DFT results

## Pt₄O₄Se₃S [P3m1, #156]
rVV10 results
E_form: -0.41 eV/atom

## ordered Ga₀.₅Al₀.₅P [R3m, #160]
PET-OMAD-S (machine-learned potential) results
E_form: -0.48 eV/atom

## CoCu [P-6m2, #187]
MACE-MPA-0 (machine-learned potential) results
E_form: 0.15 eV/atom

## ZrTi3Si4 [Pm]
LDA results
E_form: -0.89 eV/atom

## Mg₃TeO₆ [R-3, #148]
PBEsol results
E_form: -2.25 eV/atom

## HfSn₃O₈ [P3m1, #156]
r²SCAN results
remark: doubtful: it includes the strain energy of another functional's geometry
E_form: -1.91 eV/atom

## β-Si3N4 [P63/m]
PBE results
remark: doubtful: it includes the strain energy of another functional's geometry
E_form: -1.09 eV/atom
lab value: formation enthalpy -828 kJ/mol, or -1.226 eV/atom (powder, 298.15 K, fluorine combustion calorimetry)

## wurtzite CdTe [P6₃mc, #186]
PW91 results
remark: doubtful: it includes the strain energy of another functional's geometry
E_form: -0.46 eV/atom
lab value: CdTe (F-43m): formation enthalpy -99.6 kJ/mol (298 K)

## ordered Zr₀.₂₅Ti₀.₇₅N [C2/m, #12]
PBE results
E_form: -1.78 eV/atom

## In4AsP2Sb [P-42m]
r²SCAN results
E_form: -0.31 eV/atom

## Na2CO3 [P63/mmc]
PBE results
E_form: -1.73 eV/atom
lab value: Na2CO3 (α): formation enthalpy -1130.7 kJ/mol (298 K)

## IrSn₄ [Ccce, #68]
PET-OMat-S (machine-learned potential) results
E_form: -0.19 eV/atom

## Fe6CoNiB8 [Pm]
MACE-MPA-0 (machine-learned potential) results
E_form: -0.35 eV/atom

## Zr2CAl MAX phase [P63/mmc]
PBE results
remark: doubtful: it includes the strain energy of another functional's geometry
E_form: -0.71 eV/atom

## MgSn₃O₄, ultrathin sheet
MACE-MPA-0 (machine-learned potential) results
E_form: -1.60 eV/atom

## Zr₂CoNiIn [Cmmm, #65]
PBEsol results
E_form: -0.49 eV/atom

## TiSnSSe₃ [Pm, #6]
PBE+D3(BJ) results
E_form: -0.74 eV/atom

## PtNiGe₂ [P2₁/m, #11]
MACE-MPA-0 (machine-learned potential) results
E_form: -0.40 eV/atom

## Ga₆Sb₄AsP [Cm, #8]
PET-MAD-S 1.6 (machine-learned potential) results
E_form: -0.29 eV/atom

## ScNbN₂Br₂ [Pmm2, #25], ultrathin sheet, 1L
LDA results
remark: doubtful: it includes the strain energy of another functional's geometry
E_form: -1.68 eV/atom

## Zr₃WCo₂Si₃ [Amm2, #38]
PBE results
E_form: -0.74 eV/atom

## KSnAs [P6₃mc, #186]
revTPSS results
remark: doubtful: it includes the strain energy of another functional's geometry
E_form: -0.43 eV/atom

## Ge₂BiSbTe₄Se [Cm, #8]
PBE+rVV10L results
remark: doubtful: it includes the strain energy of another functional's geometry
E_form: -0.12 eV/atom

## ordered In₀.₈Ga₀.₂Sb [I-4m2, #119]
PBE results
E_form: -0.11 eV/atom